Simulation summary

| Compound | Space group | Case | Functional | Remark | Result | measured |
|---|---|---|---|---|---|---|
| indium copper oxide (InCu7O4) | P2/m | - | MACE-MPA-0 (machine-learned potential) | - | bulk modulus B 67 GPa | - |
| B2NP | P-6m2 | - | MACE-MPA-0+D3(BJ) (machine-learned potential) | - | bulk modulus B 121 GPa | - |
| silver titanium chromium fluoride (Ag6Ti2CrF18) | P-3m1 | - | PBE+U | - | formation enthalpy -2.5 eV/atom | - |
| scandium indium gallium nitride (Sc3InGaN5) | I4mm | +0.5% [001] uniaxial strain | DFT-PBEsol | - | volume per atom 11 Å3/atom | - |
| Sn2ZrHfPb4O12 | Amm2 | +1% (100) biaxial strain, out-of-plane dimension fixed | DFT-r2SCAN | doubtful: it includes the strain energy of another functional's geometry | strain-induced change in total energy 1.249 meV atom⁻¹ | - |
| HgMnSeTe | P3m1 | - | SevenNet-0 (machine-learned potential) | not the ground state | elastic stiffness c44 7.66 GPa; ν_VRH 0.407; speed of sound (longitudinal, polycrystalline) 2.976 km s⁻¹; vt (polycrystal) 1.178 km s⁻¹; elastic Debye temperature θD 125.8 K | - |
| cadmium mercury selenide (CdHg2Se3) | P3m1 | - | MACE-MPA-0 (machine-learned potential) | - | GH 12.92 GPa; VRH-averaged elastic modulus E 34.90 GPa; elastic stiffness c11 61.53 GPa; elastic stiffness c12 30.30 GPa; elastic stiffness c13 25.70 GPa; elastic stiffness c33 64.78 GPa | - |
| Y-Cr-Fe compound YCr5Fe7 | Imm2 | biaxially strained by -2% in the (001) plane | DFT-PBEsol | - | a 4.562 angstrom; lattice parameter b 7.944 angstrom; lattice constant c 8.289 angstrom; ρ_calc 8.178 g/cc; average nearest-neighbor distance ⟨dNN⟩ 2.306 angstrom; minimum first-shell distance around Cr 2.146 angstrom | - |
| TiZrHfPb3O9 | P3m1 | biaxially strained by -1% in the (0001) plane | DFT-r2SCAN | - | harmonic mean of the directional hole effective masses 0.702 m₀; strain-induced change in total energy 2.873 meV atom⁻¹; average in-plane normal stress (+ tensile, − compressive) -3.104 GPa | - |
| PtS (platinum(II) sulfide) | P42/mmc | biaxially strained by +3% in the (100) plane | GFN1-xTB (tight binding) | without LO-TO splitting | highest Γ-point phonon frequency 352 1/cm | - |
| FeCl2 (ferrous chloride) | P42/mnm | - | LAK | not the ground state | total magnetic moment per atom 1.3 μ_B/atom | FeCl2 (R-3m): saturation moment per atom = 1.467 μB (single crystal, in a saturating field, 4.2 K, saturation magnetisation above the metamagnetic transition) |
| SnHgMgGeO6 | R3 | - | SevenNet-l3i5 (machine-learned potential) | - | bulk modulus B 127 GPa | - |
| hafnium zirconium titanium selenide (HfZrTi2Se8) | C222 | biaxially strained by -0.75% in the (010) plane | PET-OMat-S+D3(BJ) (machine-learned potential) | - | strain-induced change in total energy 1.698 meV atom⁻¹; average in-plane normal stress (+ tensile, − compressive) -1.589 GPa | - |
| SrCaRu2O6 | P4/mmm | at 12 GPa | revPBE | doubtful | total magnetic moment per atom 0.3 μ_B/atom | - |
| BiSb | P4/mmm | started as P4/mmm | DFT-r2SCAN | doubtful | average Fermi velocity 13.27 10⁵ m/s | - |
| GaSi2VO8 | I-4m2 | - | RPBE | - | computed minimum direct energy gap 1.310 eV | - |